Computed values

Q: What does PET-MAD-S 1.6 (machine-learned potential) give for niobium arsenide in Fm-3m?
A: The volume is 18.3 A^3/atom.
Experimentally, NbAs (I41md) has a volume of 17.39 Å³/atom (diffraction).

Q: What does DFT-LDA give for B1 calcium selenide?
A: The average high-frequency dielectric constant is 6.039, the isotropically averaged refractive index n(λ → ∞) is 2.457 and the birefringence Δn (n_e − n_o) is 0.000.
In the lab, CaSe (Fm-3m) shows an electronic permittivity of 5.1 (rock-salt) and a refractive index of 2.274 (B1, at 589 nm).

Q: What does GGA-PBE give for PtMoCSn in P3m1 (at 12 GPa)?
A: The volume is 15.7 A^3/atom.

Q: What does GGA-PBEsol give for an ultrathin sheet of ordered WS1.5Se0.5 (remark: doubtful)?
A: The ionisation energy is 5.77 eV.

Task: estimate the DFT-LDA result for SiS2-type beryllium chloride.
Answer: bulk modulus B 15 GPa

Q: What does r²SCAN give for SnPtCdLi in F-43m?
A: The theoretical E_g is 0.00 eV.

Q: What does GGA-PBE give for Al3ScO6 in R3 (remark: doubtful: it includes the strain energy of another functional's geometry)?
A: The ΔE_f is -3.05 eV/atom.

Q: What does SevenNet-l3i5 (machine-learned potential) give for CdSb2TiS6 in R3?
A: The single-crystal elastic constant C11 is 53.30 GPa, the single-crystal elastic constant C12 is 35.55 GPa, the single-crystal elastic constant C13 is 20.17 GPa, the single-crystal elastic constant C33 is 46.32 GPa and the single-crystal elastic constant C44 is 2.69 GPa.

Task: estimate the CHGNet 0.3.0 (machine-learned potential) result for an ultrathin sheet of WSeTe (strained -2% along both in-plane axes).
Answer: minimum optical phonon frequency ω_min at the Γ point (imaginary modes negative) 92.72 cm⁻¹

Task: estimate the mBJ result for Zn3O2S in Imm2.
Answer: theoretical E_g 2.32 eV

Task: estimate the PET-MAD-S 1.6+D3(BJ) (machine-learned potential) result for ordered MoS0.75Se1.25 in P3m1 (P3m1 configuration, 25% heteroatomic pairs).
Answer: ΔE_f -0.86 eV/atom

Task: estimate the GGA-PBE result for Ta2YLaO8 in C2 (biaxially strained by -0.75% in the (001) plane).
Answer: maximum distance from O to its first-shell neighbors 1.961 Å and strain perpendicular to the (001) plane 0.685 %

Task: estimate the rev-vdW-DF2 result for NbSbBr in P-6m2 (biaxially strained by -0.5% in the (0001) plane).
Answer: strain perpendicular to the (0001) plane 0.341 %

Q: What does GGA-PBE give for an ultrathin sheet of In2SbAsSe3Te3?
A: The ionisation energy is 5.37 eV.

Task: estimate the GGA-PBEsol result for NiZnTi2O6 in R3 (remark: doubtful).
Answer: hole effective mass m_h* harmonically averaged over directions 2.194 mₑ

Task: estimate the MACE-MPA-0 (machine-learned potential) result for NbHfO4 in P-4m2 (uniaxial [100] strain of -1.5%).
Answer: E_strain 1.448 meV/atom and σ_uniaxial (tensile > 0) -2.799 GPa

Q: What does PBE+U give for VCa2SeO6 in I4/m?
A: The lattice constant a is 5.520 Å and the lattice parameter c is 7.808 Å.

Task: estimate the MACE-MPA-0 (machine-learned potential) result for orthorhombic nickel germanide in Pnma (uniaxial [100] strain of +1.6%).
Answer: E_strain 0.964 meV/atom and σ_uniaxial (tensile > 0) 1.417 GPa

Task: estimate the GFN1-xTB (tight binding) result for BN in P-6m2 (+0.8% biaxial strain in the (0001) plane).
Answer: theoretical lowest direct band-gap energy E_dir 3.910 eV
Measurements on BN (hexagonal (layered), P63/mmc) find a smallest direct gap of 6.42 eV (film, 300 K, photocurrent excitation spectroscopy).

Q: What does GGA-PBE give for Al9Co3Y2 in Cmcm?
A: The lattice constant a is 12.73 Å, the lattice parameter b is 7.461 Å and the lattice parameter c is 9.326 Å.
As measured, Al9Co3Y2 (Cmcm) has a = 12.74, b = 7.463, c = 9.321 Å (diffraction, on the paper's own axes).

Q: What does DFT-LDA give for AlCoMnNb in F-43m (-1.5% (001) biaxial strain, out-of-plane dimension fixed) (remark: without LO-TO splitting)?
A: The maximum zone-center phonon frequency (no LO-TO splitting) is 366 cm⁻¹.

Task: estimate the PBE+D3(BJ) result for SiO2 in I41/amd.
Answer: ΔE_f -2.67 eV/atom
In the lab, SiO2 (phase not stated) shows a formation enthalpy of -910.9 kJ/mol (298 K).

Task: estimate the GGA-PBEsol result for LiYSeTe in P3m1.
Answer: minimum optical phonon frequency ω_min at the Γ point (imaginary modes negative) 100.7 cm⁻¹

Q: What does GGA-PBE give for an ultrathin sheet of indium(I) iodide (+1% in-plane uniaxial strain perpendicular to the shortest lattice vector) (remark: doubtful)?
A: The hole effective mass m_h* harmonically averaged over directions is 0.279 mₑ.